Calculated properties

Q: What does SCAN+rVV10 give for CuGaSeTe [I212121]?
A: The computed bandgap energy is 0.4 eV.
Measurements on CuGaSeTe (I-42d) find a band gap of 1.5 eV (film, optical transmittance and reflectance).

Q: What does HSE06 hybrid DFT give for CdInGaSe2Te2 [C2]?
A: The computed bandgap energy is 1.8 eV.